Relaxed structures from a DFT study of Pt on Li's site in LiTaO3 (R3c)

They can include metastable forms and reference structures, such as a clean host or a free molecule. Learned potentials proposed many of the starting structures, and made any amorphous part.

A periodic cell (Li15O48PtTa16, charge -1), relaxed in r2SCAN with forces of up to 0.19 eV/Å left:
80
Lattice="5.1374 -8.8982 0 -5.1374 -8.8982 0 -5.1374 -2.9661 -9.201" pbc="T T T"
Li -5.17 -11.864 -9.165
Li -2.525 -7.525 -9.177
Li -7.631 -7.375 -9.155
Ta -5.159 -14.847 -8.495
Ta -7.728 -10.371 -8.472
Ta -2.524 -10.433 -8.483
Ta -5.015 -5.835 -8.536
O -4.123 -16.139 -7.526
O -1.569 -15.077 -7.534
O -6.772 -15.044 -7.5
O -4.492 -13.305 -7.55
O -6.724 -11.723 -7.531
O -1.562 -11.737 -7.473
O -4.189 -10.608 -7.522
O -1.893 -8.882 -7.524
O -7.035 -8.848 -7.529
O -4.104 -7.277 -7.531
O -4.15 -19.451 -7.375
O -4.409 -4.573 -7.231
Li -5.126 -8.903 -6.953
Li -2.541 -13.393 -6.901
Li 0.028 -8.882 -6.845
Li -2.499 -4.469 -6.772
Ta -2.517 -16.303 -6.226
Ta -5.124 -11.876 -6.208
Ta 0.032 -11.884 -6.187
Ta -2.601 -7.444 -6.219
O -3.193 -14.786 -5.257
O -5.791 -10.338 -5.264
O -3.556 -17.622 -5.235
O -6.14 -13.192 -5.224
O -0.999 -13.187 -5.182
O -3.499 -12.1 -5.237
O -0.635 -10.359 -5.22
O -3.565 -8.754 -5.225
O -6.04 -7.646 -5.212
O -0.915 -7.633 -5.235
O -3.165 -5.929 -5.178
O -3.481 -3.174 -5.143
Li -7.712 -10.365 -4.668
Li -2.545 -10.398 -4.554
Li -5.116 -5.943 -4.627
Li 0.026 -5.931 -4.545
Ta -2.556 -13.383 -3.904
Ta -5.135 -8.943 -3.886
Ta -0.019 -8.878 -3.938
Ta -2.552 -4.47 -3.866
O -4.093 -10.36 -3.112
O -4.222 -13.602 -2.976
O -1.643 -9.199 -3.002
O -1.66 -18.043 -2.949
O -1.565 -14.694 -2.919
O 0.929 -13.567 -2.912
O -1.927 -11.853 -2.92
O 0.975 -10.255 -2.947
O -4.482 -7.386 -2.942
O 0.632 -7.398 -2.905
O -1.565 -5.799 -2.885
O -1.895 -2.947 -2.888
Li -2.537 -7.476 -2.472
Li 0.008 -3.079 -2.375
Li -0.048 -11.895 -2.305
Li 2.559 -7.413 -2.259
Ta 2.452 -10.398 -1.654
Ta 0.017 -14.84 -1.589
Ta -2.623 -10.455 -1.61
Ta 0.026 -5.93 -1.538
O -2.859 -8.588 -0.864
O -3.474 -11.956 -0.669
O -1.021 -16.135 -0.637
O -0.646 -13.311 -0.632
O 1.526 -11.724 -0.649
O -0.981 -10.604 -0.602
Pt -4.704 -9.321 -0.572
O 1.918 -8.858 -0.638
O 1.693 -6.163 -0.62
O -0.609 -4.375 -0.639
O -0.882 -7.176 -0.474
O -3.522 -6.087 -0.549
O -1.091 -1.746 -0.523

A periodic cell (Li15O48PtTa16, charge +3), relaxed in r2SCAN with forces of up to 0.17 eV/Å left:
80
Lattice="5.1374 -8.8982 0 -5.1374 -8.8982 0 -5.1374 -2.9661 -9.201" pbc="T T T"
Li -5.147 -11.8 -9.163
Li -7.643 -7.443 -9.156
Li -2.628 -7.449 -9.158
Ta -7.768 -10.374 -8.453
Ta -2.549 -10.432 -8.454
Ta -5.135 -14.832 -8.443
Ta -5.108 -5.888 -8.45
Li -5.135 -8.893 -7.717
O -1.616 -15.024 -7.484
O -6.724 -11.68 -7.487
O -4.219 -10.608 -7.487
O -1.928 -8.886 -7.482
O -7.073 -8.835 -7.497
O -4.114 -7.25 -7.494
O -4.201 -19.425 -7.385
O -4.147 -16.148 -7.435
O -6.77 -15.03 -7.435
O -4.492 -13.32 -7.435
O -1.623 -11.724 -7.388
O -4.438 -4.44 -7.393
Li -2.568 -13.378 -6.867
Li -7.675 -13.326 -6.877
Li -0.029 -8.885 -6.866
Ta -2.598 -16.318 -6.204
Ta -5.126 -11.891 -6.21
Ta -0.002 -11.872 -6.249
Ta -2.552 -7.389 -6.209
O -3.197 -14.761 -5.202
O -6.163 -13.193 -5.202
O -5.883 -10.365 -5.158
O -3.501 -8.812 -5.163
O -0.915 -7.641 -5.191
O -6.032 -7.529 -5.162
O -3.518 -17.597 -5.137
O -1.001 -13.113 -5.1
O -3.554 -12.045 -5.136
O -0.572 -10.369 -5.101
O -3.207 -5.951 -5.138
O -3.556 -3.21 -5.092
Li -2.472 -10.457 -4.751
Li 0.017 -14.714 -4.725
Li 2.457 -10.422 -4.718
Li 0.003 -5.932 -4.586
Ta -5.136 -8.903 -4.226
Ta -2.607 -13.4 -3.878
Ta -0.032 -8.842 -3.876
Ta -2.506 -4.452 -3.882
Li 0.002 -11.859 -3.384
O 0.921 -13.586 -2.896
O -4.225 -13.548 -2.866
O -1.944 -11.795 -2.907
O 1.029 -10.21 -2.897
O 0.662 -7.356 -2.875
O -1.56 -5.783 -2.868
O -1.582 -14.65 -2.834
O -4.236 -10.172 -2.75
O -1.617 -9.093 -2.824
O -1.927 -2.942 -2.836
O -1.551 -17.94 -2.748
O -4.487 -7.49 -2.748
Li -2.522 -7.392 -2.262
Li 2.531 -7.378 -2.267
Li -0.009 -3.017 -2.261
Ta 0.011 -14.655 -1.568
Ta -2.426 -10.485 -1.57
Ta 2.412 -10.459 -1.569
Ta -0.003 -5.938 -1.567
Pt -5.138 -8.899 -1.473
O -0.951 -16.21 -0.585
O -3.534 -11.677 -0.558
O -3.285 -8.867 -0.589
O 1.93 -8.898 -0.558
O -3.535 -6.118 -0.553
O -0.903 -1.617 -0.58
O -0.717 -13.31 -0.489
O 1.599 -11.763 -0.496
O -0.897 -10.535 -0.489
O -1.027 -7.218 -0.544
O 1.624 -6.18 -0.537
O -0.595 -4.4 -0.545

A periodic cell (Li15O48PtTa16, charge +4, atomic moments summing to 0.9 μB), relaxed in r2SCAN with forces of up to 0.15 eV/Å left:
80
Lattice="5.1374 -8.8982 0 -5.1374 -8.8982 0 -5.1374 -2.9661 -9.201" pbc="T T T"
Li -7.646 -16.26 -9.174
Li -2.644 -16.29 -9.155
Li -5.108 -11.949 -9.187
Pt -0.015 -11.85 -8.897
Ta -5.139 -14.827 -8.463
Ta -7.538 -10.343 -8.531
Ta -2.718 -10.282 -8.502
Ta -5.167 -6.095 -8.524
O -4.258 -19.532 -7.609
O -1.541 -11.726 -7.575
O -4.494 -4.334 -7.611
O -4.114 -16.14 -7.519
O -6.787 -15.057 -7.521
O -1.635 -15.04 -7.509
O -4.507 -13.275 -7.531
O -6.705 -11.702 -7.503
O -4.236 -10.564 -7.491
O -7.061 -8.863 -7.503
O -1.91 -8.863 -7.528
O -4.137 -7.262 -7.504
Li -5.138 -17.745 -6.915
Li -7.668 -13.357 -6.948
Li -2.602 -13.387 -6.931
Li -5.148 -8.886 -6.725
Ta -2.586 -16.318 -6.158
Ta -5.124 -11.882 -6.152
Ta -2.559 -7.4 -6.159
Ta -0.011 -11.876 -6
O -3.611 -17.651 -5.234
O -3.211 -14.785 -5.193
O -6.127 -13.199 -5.193
O -0.955 -13.244 -5.163
O -3.46 -12.097 -5.223
O -0.699 -10.353 -5.174
O -5.754 -10.34 -5.218
O -3.579 -8.715 -5.225
O -6.075 -7.645 -5.222
O -0.923 -7.62 -5.195
O -3.2 -5.849 -5.23
O -3.472 -3.117 -5.183
Li -5.127 -14.838 -4.687
Li -2.646 -10.372 -4.584
Li -7.659 -10.312 -4.609
Li -5.103 -6.016 -4.619
Ta -2.581 -13.393 -3.869
Ta -5.135 -8.899 -3.874
Ta -0.034 -8.865 -3.879
Ta -2.503 -4.431 -3.892
O -1.652 -18.015 -2.933
O -1.585 -14.685 -2.852
O -4.233 -13.542 -2.903
O 0.946 -13.507 -2.914
O -1.925 -11.841 -2.907
O -4.109 -10.216 -2.938
O 0.99 -10.205 -2.898
O -1.638 -9.092 -2.87
O 0.654 -7.357 -2.909
O -4.502 -7.336 -2.946
O -1.577 -5.784 -2.897
O -1.897 -2.925 -2.873
Li -2.562 -16.348 -2.379
Li -5.11 -11.816 -2.354
Li -2.609 -7.431 -2.36
Li -0.011 -11.834 -2.234
Ta 0.096 -14.722 -1.677
Ta 0.003 -5.928 -1.668
Ta -2.551 -10.462 -1.626
Ta 2.488 -10.366 -1.64
O -0.869 -16.275 -0.588
O -0.62 -13.316 -0.613
O -3.605 -11.707 -0.622
O 1.572 -11.674 -0.608
O -0.941 -10.604 -0.613
O -3.322 -8.873 -0.615
O 1.971 -8.805 -0.63
O -0.97 -7.291 -0.633
O -3.488 -6.165 -0.609
O 1.658 -6.106 -0.621
O -0.687 -4.408 -0.626
O -0.874 -1.558 -0.595

A periodic cell (Li37O114PtTa38, charge +3), relaxed in r2SCAN:
190
Lattice="7.706 10.3812 4.6005 12.8434 -1.483 -4.6005 -5.1374 11.8642 -4.6005" pbc="T T T"
Pt 7.707 10.382 -8.919
O 8.37 8.991 -7.625
O 6.17 10.504 -7.625
O 8.579 11.652 -7.625
Li 5.118 8.871 -6.895
Li 10.308 8.895 -6.896
Li 7.692 13.378 -6.894
Ta 10.302 5.944 -6.178
Ta 2.566 10.352 -6.178
Ta 10.252 14.848 -6.178
Ta 7.707 10.382 -6.052
O 9.623 7.489 -5.262
O 4.243 10.169 -5.262
O 9.254 13.488 -5.261
O 12.202 2.999 -5.232
O 9.273 4.623 -5.234
O 6.791 5.721 -5.239
O 11.926 5.729 -5.223
O 4.503 7.471 -5.244
O 6.732 9.03 -5.224
O 1.567 9.054 -5.222
O 11.831 9.063 -5.242
O -0.935 10.181 -5.232
O 9.365 10.214 -5.226
O 1.936 11.906 -5.236
O 7.024 11.903 -5.226
O 12.202 11.92 -5.239
O 4.128 13.505 -5.238
O 6.787 14.613 -5.244
O 11.911 14.618 -5.236
O 9.627 16.363 -5.223
O 11.854 17.966 -5.23
Li 10.287 3.01 -4.593
Li 2.568 7.407 -4.574
Li 7.718 7.389 -4.553
Li 12.851 7.418 -4.574
Li 0.033 11.831 -4.594
Li 5.11 11.868 -4.552
Li 10.293 11.887 -4.552
Li 7.7 16.318 -4.574
Li 12.799 16.302 -4.593
Ta 10.156 0.095 -3.962
Ta -2.427 13.403 -3.962
Ta 15.389 17.647 -3.961
Ta 12.847 4.446 -3.879
Ta 7.733 4.452 -3.903
Ta -0.005 8.897 -3.879
Ta 5.109 8.891 -3.87
Ta 10.295 8.877 -3.87
Ta 2.557 13.323 -3.902
Ta 7.714 13.376 -3.87
Ta 12.828 13.369 -3.902
Ta 10.276 17.801 -3.879
O 8.63 -0.192 -2.927
O 5.781 1.534 -2.938
O 10.929 1.512 -2.946
O 3.572 3.13 -2.938
O 8.713 3.116 -2.946
O 13.857 3.116 -2.94
O 6.058 4.25 -2.936
O 11.193 4.228 -2.94
O 3.213 5.99 -2.937
O 8.351 5.978 -2.937
O 13.487 5.971 -2.927
O 0.995 7.581 -2.926
O 6.138 7.581 -2.936
O 11.281 7.561 -2.931
O -1.662 8.688 -2.941
O 3.475 8.697 -2.932
O 8.631 8.687 -2.943
O 13.757 8.687 -2.936
O 0.633 10.44 -2.941
O 5.776 10.429 -2.943
O 10.916 10.424 -2.936
O 16.054 10.429 -2.939
O -1.587 12.026 -2.945
O 3.57 12.026 -2.936
O 8.712 12.031 -2.942
O 13.841 12.021 -2.935
O 0.91 13.143 -2.946
O 6.064 13.141 -2.936
O 11.198 13.143 -2.936
O 16.331 13.139 -2.938
O -1.914 14.869 -2.928
O 3.219 14.876 -2.937
O 8.362 14.889 -2.932
O 13.495 14.887 -2.947
O 1.006 16.474 -2.937
O 6.149 16.469 -2.936
O 11.292 16.479 -2.94
O 16.402 16.47 -2.927
O 3.492 17.588 -2.938
O 8.636 17.595 -2.926
O 13.776 17.609 -2.945
O 10.923 19.343 -2.941
Li 7.689 1.493 -2.258
Li 10.276 5.923 -2.282
Li 15.396 5.92 -2.285
Li -0.003 5.951 -2.284
Li 5.137 5.954 -2.276
Li 2.561 10.384 -2.282
Li 7.706 10.381 -2.274
Li 12.824 10.37 -2.275
Li 0.017 14.839 -2.257
Li 5.156 14.819 -2.276
Li 10.281 14.835 -2.282
Li 15.411 14.81 -2.258
Li 7.724 19.272 -2.285
Ta 0.048 3.025 -1.652
Ta 17.907 7.427 -1.652
Ta 5.165 20.692 -1.652
Ta 5.17 3.013 -1.638
Ta 10.275 2.951 -1.595
Ta 2.561 7.409 -1.579
Ta 7.706 7.418 -1.59
Ta 12.853 7.411 -1.579
Ta -0.013 11.872 -1.594
Ta 5.141 11.863 -1.59
Ta 10.273 11.862 -1.59
Ta 15.356 11.868 -1.637
Ta 2.594 16.262 -1.637
Ta 7.705 16.324 -1.579
Ta 12.857 16.321 -1.595
O 4.139 1.606 -0.666
O 17.091 11.68 -0.667
O 1.89 17.86 -0.667
O 1.823 0.026 -0.643
O 1.66 2.752 -0.648
O 6.777 2.753 -0.64
O 4.488 4.487 -0.627
O 9.626 4.486 -0.635
O 1.552 6.089 -0.636
O 6.691 6.099 -0.635
O 11.84 6.089 -0.632
O 4.208 7.208 -0.622
O 9.353 7.199 -0.634
O 14.502 7.199 -0.638
O 1.922 8.95 -0.634
O 7.065 8.949 -0.642
O 12.205 8.939 -0.622
O 17.337 8.962 -0.649
O 4.128 10.547 -0.633
O 9.269 10.543 -0.64
O 14.422 10.543 -0.626
O 19.618 10.465 -0.643
O 11.924 11.644 -0.636
O 1.641 11.668 -0.635
O 6.786 11.654 -0.642
O 4.506 13.403 -0.636
O 9.64 13.4 -0.635
O 14.778 13.392 -0.641
O 1.565 15.001 -0.639
O 6.708 14.999 -0.621
O 11.854 14.991 -0.634
O 4.21 16.117 -0.627
O 9.358 16.108 -0.633
O 7.066 17.859 -0.638
O 4.122 19.433 -0.647
O 1.679 20.656 -0.643
Li 2.563 4.479 0.019
Li 7.69 4.452 -0.001
Li 5.143 8.906 -0.016
Li 10.266 8.898 -0.017
Li 15.39 8.878 0.019
Li 7.711 13.339 -0.017
Li 12.85 13.331 -0.001
Li 2.58 13.36 -0.001
Li 5.166 17.786 0.019
Ta 5.135 5.931 0.713
Ta 10.268 5.896 0.684
Ta 2.541 10.405 0.684
Ta 7.706 10.381 0.704
Ta 12.845 10.38 0.713
Ta 5.137 14.833 0.713
Ta 10.309 14.842 0.683
O 8.714 9.054 1.65
O 6.052 10.173 1.65
O 8.352 11.92 1.648
O 3.485 5.711 1.672
O 10.924 7.449 1.666
O 5.782 7.462 1.687
O 3.557 9.062 1.668
O 13.862 9.062 1.672
O 11.197 10.177 1.688
O 6.138 13.508 1.688
O 8.637 14.635 1.667
O 5.771 16.373 1.671
Li 7.717 7.423 2.235
Li 5.138 11.85 2.238
Li 10.262 11.871 2.234

A periodic cell (Li37O114PtTa38, charge +1), relaxed in r2SCAN:
190
Lattice="7.706 10.3812 4.6005 12.8434 -1.483 -4.6005 -5.1374 11.8642 -4.6005" pbc="T T T"
Pt 7.601 10.422 -8.952
O 8.318 9.013 -7.626
O 8.53 11.693 -7.616
O 5.803 10.601 -7.052
Li 10.266 8.911 -6.873
Li 7.701 13.383 -6.864
Li 5.044 8.823 -6.798
Ta 10.298 5.936 -6.173
Ta 2.552 10.378 -6.172
Ta 10.276 14.828 -6.168
Ta 7.616 10.372 -6.104
O -0.88 10.129 -5.251
O 12.2 3.006 -5.23
O 9.283 4.611 -5.225
O 6.799 5.724 -5.232
O 11.927 5.73 -5.222
O 4.511 7.464 -5.22
O 9.62 7.473 -5.245
O 1.563 9.044 -5.218
O 11.83 9.067 -5.231
O 9.318 10.175 -5.237
O 1.91 11.922 -5.22
O 7.09 11.918 -5.163
O 12.203 11.919 -5.223
O 4.139 13.492 -5.224
O 9.27 13.5 -5.225
O 6.791 14.617 -5.222
O 11.923 14.618 -5.224
O 9.631 16.36 -5.219
O 11.843 17.948 -5.226
O 6.74 9.009 -5.147
O 4.141 10.144 -5.138
Li 10.277 2.935 -4.567
Li 2.573 7.413 -4.56
Li 12.839 7.421 -4.567
Li 0.008 11.844 -4.579
Li 5.13 11.846 -4.602
Li 10.269 11.86 -4.567
Li 7.71 16.311 -4.567
Li 12.819 16.3 -4.573
Li 7.719 7.384 -4.532
Ta 7.726 4.445 -3.886
Ta 12.847 4.44 -3.873
Ta 0.001 8.895 -3.881
Ta 10.266 8.902 -3.884
Ta 2.563 13.334 -3.892
Ta 12.847 13.339 -3.869
Ta -2.511 13.364 -3.938
Ta 7.717 13.366 -3.852
Ta 15.395 17.696 -3.942
Ta 10.265 17.796 -3.876
Ta 10.268 -0.076 -3.797
Ta 5.121 8.884 -3.839
O 8.562 -0.186 -2.94
O 5.777 1.536 -2.922
O 10.932 1.511 -2.933
O 3.578 3.126 -2.911
O 8.717 3.122 -2.924
O 13.849 3.124 -2.919
O 11.197 4.229 -2.927
O 6.067 4.26 -2.931
O 3.217 5.98 -2.916
O 8.355 5.982 -2.925
O 13.488 5.977 -2.934
O 1.003 7.574 -2.912
O 6.128 7.559 -2.887
O 11.273 7.577 -2.935
O -1.66 8.696 -2.93
O 3.481 8.677 -2.895
O 8.626 8.691 -2.918
O 13.76 8.692 -2.937
O 0.631 10.439 -2.927
O 5.78 10.426 -2.913
O 10.912 10.434 -2.935
O 16.065 10.427 -2.923
O -1.605 12.037 -2.902
O 3.568 12.035 -2.918
O 8.715 12.036 -2.908
O 13.857 12.028 -2.924
O 0.916 13.146 -2.927
O 6.066 13.15 -2.907
O 11.201 13.148 -2.918
O 16.343 13.137 -2.913
O -1.936 14.874 -2.924
O 3.217 14.881 -2.922
O 8.377 14.893 -2.916
O 13.497 14.892 -2.933
O 1.005 16.474 -2.921
O 6.151 16.461 -2.923
O 11.288 16.485 -2.92
O 16.401 16.479 -2.929
O 3.5 17.589 -2.928
O 8.627 17.589 -2.919
O 13.774 17.612 -2.929
O 10.903 19.333 -2.918
Li 7.698 1.491 -2.272
Li -0.002 5.944 -2.272
Li 5.136 5.934 -2.251
Li 10.278 5.926 -2.274
Li 15.392 5.916 -2.269
Li 2.563 10.381 -2.275
Li 7.709 10.384 -2.258
Li 12.844 10.384 -2.277
Li -0.004 14.835 -2.262
Li 5.145 14.827 -2.262
Li 10.289 14.835 -2.263
Li 15.414 14.812 -2.254
Li 7.724 19.265 -2.262
Ta 10.283 2.946 -1.586
Ta 0.04 3.013 -1.633
Ta 5.175 2.997 -1.595
Ta 2.558 7.41 -1.564
Ta 7.712 7.411 -1.572
Ta 12.844 7.413 -1.589
Ta 17.9 7.418 -1.634
Ta -0.012 11.87 -1.585
Ta 5.139 11.869 -1.578
Ta 10.281 11.861 -1.573
Ta 15.443 11.856 -1.56
Ta 2.583 16.281 -1.615
Ta 7.713 16.31 -1.568
Ta 12.86 16.311 -1.583
Ta 5.192 20.725 -1.637
O 2.221 0.095 -0.741
O 12.212 8.946 -0.65
O 19.53 10.514 -0.674
O 1.904 17.868 -0.655
O 4.207 1.706 -0.553
O 1.658 2.767 -0.642
O 6.817 2.777 -0.634
O 4.504 4.517 -0.63
O 9.64 4.482 -0.627
O 1.56 6.076 -0.621
O 6.711 6.095 -0.605
O 11.845 6.08 -0.64
O 4.209 7.213 -0.603
O 9.362 7.2 -0.621
O 14.494 7.203 -0.63
O 1.917 8.949 -0.623
O 7.07 8.945 -0.614
O 17.338 8.926 -0.583
O 4.127 10.546 -0.625
O 9.27 10.547 -0.621
O 14.416 10.528 -0.635
O 17.06 11.627 -0.596
O 1.642 11.669 -0.625
O 6.782 11.653 -0.62
O 11.937 11.66 -0.635
O 4.492 13.405 -0.622
O 9.645 13.399 -0.615
O 14.779 13.394 -0.62
O 1.572 15.004 -0.622
O 6.709 14.986 -0.616
O 11.857 14.992 -0.618
O 4.212 16.12 -0.618
O 9.366 16.107 -0.617
O 7.063 17.829 -0.611
O 4.129 19.468 -0.626
O 1.64 20.635 -0.647
Li 2.578 4.456 0.04
Li 7.718 4.456 0.026
Li 5.139 8.904 0.011
Li 10.287 8.898 0
Li 7.713 13.338 0.012
Li 12.859 13.339 0.027
Li 2.57 13.359 0.043
Li 5.151 17.803 0.028
Li 15.404 8.89 0.054
Ta 5.135 5.932 0.721
Ta 10.288 5.907 0.702
Ta 2.548 10.413 0.698
Ta 7.701 10.377 0.727
Ta 12.867 10.378 0.702
Ta 5.136 14.832 0.719
Ta 10.308 14.833 0.711
O 10.96 7.441 1.647
O 11.205 10.142 1.599
O 3.491 5.722 1.683
O 5.783 7.47 1.689
O 13.833 9.047 1.682
O 3.549 9.059 1.675
O 8.717 9.058 1.678
O 6.043 10.182 1.672
O 8.356 11.919 1.666
O 6.144 13.514 1.685
O 8.632 14.635 1.671
O 5.775 16.371 1.675
Li 7.721 7.427 2.26
Li 10.288 11.819 2.276
Li 5.151 11.871 2.376

A periodic cell (Li37O114PtTa38, charge -1), relaxed in r2SCAN with forces of up to 0.14 eV/Å left:
190
Lattice="7.706 10.3812 4.6005 12.8434 -1.483 -4.6005 -5.1374 11.8642 -4.6005" pbc="T T T"
O 6.135 10.533 -7.464
O 8.677 11.713 -7.377
O 8.415 8.812 -7.239
Li 5.159 8.873 -6.878
Li 10.329 8.884 -6.779
Li 7.702 13.366 -6.826
Ta 10.247 5.927 -6.181
Ta 2.572 10.387 -6.177
Ta 7.728 10.373 -6.164
Ta 10.271 14.84 -6.163
O 11.781 17.933 -5.26
O 12.19 3.02 -5.23
O 9.272 4.581 -5.22
O 6.801 5.722 -5.217
O 11.92 5.709 -5.222
O 9.655 7.444 -5.173
O 4.501 7.472 -5.232
O 1.554 9.068 -5.229
O 6.691 9.081 -5.169
O 11.832 9.066 -5.219
O -0.984 10.144 -5.204
O 4.203 10.176 -5.202
O 1.916 11.916 -5.229
O 7.057 11.904 -5.17
O 12.187 11.918 -5.225
O 4.144 13.483 -5.217
O 9.274 13.52 -5.2
O 6.784 14.609 -5.218
O 11.919 14.643 -5.205
O 9.604 16.362 -5.214
O 14.292 18.95 -5.17
O 9.358 10.197 -5.145
Li 10.271 2.945 -4.561
Li 2.564 7.421 -4.57
Li 7.709 7.423 -4.586
Li 12.818 7.402 -4.574
Li -0.047 11.863 -4.578
Li 7.698 16.293 -4.555
Li 12.88 16.344 -4.56
Li 5.139 11.851 -4.545
Li 10.274 11.875 -4.541
Ta 10.307 -0.031 -3.869
Ta 7.711 4.443 -3.876
Ta 12.832 4.452 -3.887
Ta -0.02 8.905 -3.89
Ta 5.14 8.892 -3.873
Ta 10.271 8.907 -3.853
Ta 2.571 13.345 -3.874
Ta 7.698 13.33 -3.868
Ta 12.841 13.347 -3.874
Ta 10.258 17.796 -3.869
Ta 15.521 17.882 -3.911
Ta -2.594 13.4 -3.836
O 3.478 17.552 -2.954
O 8.634 -0.217 -2.925
O 5.768 1.521 -2.902
O 10.926 1.514 -2.919
O 3.581 3.123 -2.91
O 8.712 3.108 -2.92
O 13.845 3.132 -2.914
O 11.193 4.228 -2.918
O 6.067 4.255 -2.927
O 3.213 5.986 -2.922
O 8.355 5.974 -2.924
O 13.48 5.983 -2.926
O 1 7.577 -2.929
O 6.134 7.561 -2.913
O 11.278 7.568 -2.907
O -1.634 8.686 -2.889
O 3.478 8.692 -2.922
O 8.626 8.693 -2.902
O 13.744 8.697 -2.927
O 0.631 10.44 -2.928
O 5.775 10.423 -2.901
O 10.939 10.426 -2.887
O 16.049 10.419 -2.923
O -1.59 12.03 -2.909
O 3.571 12.019 -2.915
O 8.712 12.023 -2.904
O 13.84 12.018 -2.925
O 0.921 13.143 -2.916
O 6.058 13.141 -2.889
O 11.191 13.139 -2.92
O 16.33 13.129 -2.915
O -1.89 14.914 -2.908
O 3.212 14.861 -2.918
O 8.356 14.875 -2.918
O 13.492 14.864 -2.913
O 6.139 16.449 -2.923
O 0.993 16.48 -2.915
O 11.287 16.486 -2.928
O 16.435 16.465 -2.914
O 8.616 17.59 -2.915
O 13.829 17.562 -2.921
O 10.926 19.323 -2.924
Li 7.708 1.471 -2.271
Li -0.004 5.94 -2.271
Li 5.131 5.932 -2.263
Li 10.271 5.92 -2.266
Li 15.359 5.901 -2.263
Li 2.558 10.379 -2.287
Li 0.012 14.839 -2.258
Li 5.124 14.82 -2.252
Li 10.289 14.836 -2.26
Li 15.418 14.838 -2.279
Li 7.703 10.377 -2.238
Li 12.846 10.382 -2.242
Li 7.696 19.28 -2.25
Ta 17.836 7.412 -1.652
Ta 10.272 2.946 -1.578
Ta 0.012 2.986 -1.588
Ta 5.162 2.969 -1.561
Ta 2.554 7.424 -1.587
Ta 7.706 7.405 -1.577
Ta 12.835 7.407 -1.576
Ta 5.141 11.849 -1.564
Ta -0.027 11.876 -1.599
Ta 10.278 11.864 -1.565
Ta 15.408 11.858 -1.563
Ta 2.563 16.32 -1.561
Ta 7.709 16.292 -1.573
Ta 12.884 16.341 -1.603
Ta 5.056 20.679 -1.593
O 2.235 0.26 -0.77
O 4.23 19.185 -0.652
O 1.622 2.8 -0.564
O 6.829 2.778 -0.629
O 4.491 4.528 -0.639
O 9.634 4.474 -0.626
O 1.563 6.094 -0.622
O 6.705 6.092 -0.606
O 11.846 6.073 -0.618
O 4.203 7.218 -0.625
O 9.364 7.171 -0.644
O 14.484 7.217 -0.617
O 7.059 8.942 -0.636
O 12.196 8.943 -0.632
O 17.321 8.946 -0.633
O 1.896 8.959 -0.639
O 4.116 10.531 -0.618
O 14.4 10.531 -0.626
O 9.256 10.561 -0.614
O 19.496 10.594 -0.643
O 6.777 11.624 -0.595
O 17.039 11.649 -0.606
O 1.635 11.672 -0.626
O 11.923 11.664 -0.601
O 4.486 13.374 -0.605
O 9.636 13.398 -0.612
O 14.757 13.389 -0.617
O 1.553 14.981 -0.626
O 6.705 14.972 -0.618
O 11.85 15.008 -0.623
O 4.22 16.066 -0.628
O 9.36 16.104 -0.623
O 1.944 17.83 -0.615
O 7.072 17.82 -0.608
O 4.22 1.73 -0.512
Li 2.571 4.476 0.046
Li 5.137 8.895 -0.006
Li 10.266 8.886 0.014
Li 7.712 13.324 0.041
Li 2.562 13.358 0.041
Li 12.845 13.357 0.042
Li 7.718 4.451 0.051
Li 15.401 8.908 0.054
Li 5.175 17.691 0.063
Ta 5.116 5.921 0.713
Ta 10.28 5.91 0.717
Ta 2.518 10.413 0.688
Ta 12.828 10.366 0.732
Ta 5.134 14.814 0.728
Ta 10.305 14.833 0.713
Ta 7.71 10.34 0.758
O 8.76 8.9 1.475
O 6.015 10.142 1.642
O 11.191 10.103 1.642
O 3.474 5.736 1.68
O 10.93 7.424 1.686
O 5.755 7.47 1.658
O 3.495 9.031 1.656
O 13.851 9.05 1.677
O 8.363 11.896 1.68
O 6.15 13.493 1.67
O 8.64 14.622 1.679
O 5.785 16.348 1.67
Li 7.663 7.322 2.218
Li 10.32 11.835 2.266
Li 5.136 11.875 2.342
Pt 8.081 9.922 4.016
